Simulation summary

We ran hybrid DFT (HSE06) on CuPt-type GaInAs<sub>2</sub>(11-20) surface (6.2 Å thick layer) and found that its ionization energy is 5.4 eV.

When a sheet of BiSbTe3 is calculated with optB88-vdW, the ionization energy is 5.4 eV.

We ran HSE06@PBE on the (010) surface of SnGeTe2 in Cm (12.9 Å film) and found that its ionization energy is 4.9 eV.

When the (110) surface of zinc-blende SiGe in F-43m (7.9 Å film, hydrogen-capped) is calculated with DFT (PBE), the ionization energy is 4.6 eV.

We ran DFT (PBE) on Sc<sub>3</sub>InAlN<sub>5</sub>(110) surface in No. 107 (8.9 Å thick layer) and found that its ionization energy is 3.9 eV.

We ran DFT (PBE) on Li<sub>2</sub>O(110) surface in No. 225 (13.1 Å thick layer) and found that its ionization energy is 4.9 eV.

We ran hybrid DFT (HSE06) on a 2D slab of InAgCl4 in C2/m, no. 12 (1 monolayer) and found that its ionization energy is 7.6 eV.

When Cd<sub>2</sub>ZnS<sub>2</sub>Se(11-20) surface in No. 156 (8.3 Å thick layer) is calculated with HSE06@PBE, the ionization energy is 6.6 eV.

When Ge<sub>2</sub>BiSbTe<sub>5</sub>(010) surface in No. 8 (6.2 Å thick layer) is calculated with hybrid DFT (HSE06) (remark: doubtful: differences from other cells or methods may come from unequal k-meshes, smearings or other settings), the ionization energy is 4.9 eV.

When the (110) surface of Sr2SeS in P4/mmm (9.3 Å film) is calculated with PBE+D3(BJ), the ionization energy is 4.5 eV.

When a two-dimensional crystal of W<sub>4</sub>S<sub>5</sub>Se<sub>3</sub> in No. 8 (1L) is calculated with PBE+D3(BJ) (remark: doubtful), the ionization energy is 5.2 eV.

When a two-dimensional crystal of Sb<sub>2</sub>Se<sub>3</sub> in No. 62 (2-layer) is calculated with DFT (LDA), the ionization energy is 5.2 eV. As measured, Sb2Se3 (orthorhombic, Pbnm setting, Pnma) has an ionisation energy of 5.13 eV ((100) face, XPS valence band edge and secondary electron cut-off).

We ran LAK on a Si substitutional (SiC) in a sheet of C (5.56% Si-doped) (remark: doubtful) and found that its ionization energy is 4.1 eV.

We ran DFT (PBE) on In<sub>2</sub>AlAs<sub>2</sub>Sb(010) surface in No. 44 (4.3 Å thick layer) and found that its ionization energy is 4.6 eV.

We ran vdW-DF-C09 on a two-dimensional crystal of GeSb<sub>2</sub>Se<sub>4</sub> (remark: doubtful) and found that its ionization energy is 4.9 eV.

When the (010) surface of monoclinic HfO2 in P21/c (10.4 Å film) is calculated with DFT (PBE), the ionization energy is 3.7 eV.

When a two-dimensional crystal of In<sub>2</sub>SeS in No. 160 (2-layer) is calculated with BLYP+D3(BJ) (remark: doubtful), the ionization energy is 5.7 eV.

When YSc<sub>2</sub>InN<sub>4</sub>(100) surface in No. 119 (9.3 Å thick layer) is calculated with DFT (LDA), the ionization energy is 3.8 eV.

When ZnSiN<sub>2</sub>(11-20) surface in No. 160 (4.6 Å thick layer) is calculated with DFT (LDA), the ionization energy is 5.7 eV.

When GaAlN<sub>2</sub>(11-20) surface in No. 160 (9.5 Å thick layer) is calculated with DFT (LDA), the ionization energy is 5.9 eV.

When a neutral vacancy on the Se sublattice (VSe) in a sheet of GaSe (simulation box of 36 atoms) is calculated with PBEsol+D3, the ionization energy is 5.5 eV.

We ran PBE+D3(BJ) on a sheet of WSSe in R3m (2 layers) (remark: doubtful) and found that its ionization energy is 4.3 eV.

We ran DFT (LDA) on the (001) surface of diamond cubic Si in Fd-3m (21.8 Å film, hydrogen-capped) and found that its ionization energy is 4.9 eV.

When a two-dimensional crystal of HAlO<sub>2</sub> is calculated with WC, the ionization energy is 5.9 eV.